## InN (R3m)
HLE17 results
remark: doubtful: the gap is so narrow that the bands may be crossed or inverted
calculated band gap: 0.12 eV
experiment: InN (P63mc): band gap 0.67 eV

## NaLi2BN2 (I4/mmm)
HSE results
calculated band gap: 3.45 eV

## C2 N1 Nb6 (P312)
PBEsol+DMFT results
calculated band gap: 0.00 eV

## Ge1 Se4 Sn1 (C2/m), +1.5% biaxial strain in the (100) plane, other dimensions held
HSE06+D3(BJ) results
calculated band gap: 0.87 eV

## Ba6 S1 Se3 Te2 (C2/m)
r2SCAN+SOC results
calculated band gap: 1.92 eV

## TiSe (P63/mmc), +0.5% uniaxial strain along [0001]
HSE results
calculated band gap: 0.00 eV

## Al1 As1 O6 Sr2 (Fm-3m), -1% uniaxial strain along [111]
r²SCAN results
remark: doubtful: two programs disagree under PBEsol
calculated band gap: 2.28 eV

## As1 Cd4 P2 Rb1 (R-3m)
rev-vdW-DF2 results
calculated band gap: 0.00 eV

## Ag2 Ge1 La1 Si1 (I4mm)
HSE results
calculated band gap: 0.00 eV

## Ba2 Ge1 O6 Zr1 (Fm-3m), on the lattice of Ba2ZrSnO6
PBE0-1/3 results
calculated band gap: 6.10 eV

## Ac2S2Te (P-3m1)
DD-RSH-CAM results
calculated band gap: 3.39 eV

## SrAl4 (I4/mmm), on the lattice of SrMg4
HSE12 results
calculated band gap: 0.00 eV

## NiSi2 (Fm-3m), +2.25% biaxial strain in the (110) plane, other dimensions held
HISS results
calculated band gap: 0.00 eV

## rock salt CaO
RS-DDH results
calculated band gap: 6.13 eV
experiment: band gap 6.9 eV (rocksalt)

## cadmium mercury telluride (CdHgTe2) (I-42d)
r²SCAN results
calculated band gap: 0.31 eV

## Ru-Pt compound RuPt3 (Pmmm), on the lattice of RuIr3
DFT-LDA results
calculated band gap: 0.00 eV

## titanium zirconium bismuth antimonide (Ti2Zr2BiSb) (Cmcm)
HSE results
calculated band gap: 0.00 eV

## Lu2 O2 Sb1 (I4/mmm)
HSE results
calculated band gap: 0.00 eV

## Nb-Rh compound Nb3Rh (Fm-3m)
mBEEF results
calculated band gap: 0.00 eV
experiment: Nb3Rh (Pm-3n): band gap 0 eV (a metal, no gap)

## Al1 B1 Ga1 Sb3 (Cm)
HISS results
remark: doubtful
calculated band gap: 0.41 eV

## Ba4 S5 Se3 Si2 (P1)
GGA-PBEsol results
calculated band gap: 2.39 eV

## sodium iron sulfide (NaFeS3) (R-3), -2% biaxial strain in the (0001) plane
N12-SX results
calculated band gap: 0.00 eV

## Cd1 Mg1 S1 Se1 (P3m1), -0.5% biaxial strain in the (0001) plane
DD-PBE0 results
calculated band gap: 2.56 eV

## F1 I2 Y1 (P63/mmc), +1.5% biaxial strain in the (11-20) plane
HSE06+D3 results
calculated band gap: 3.59 eV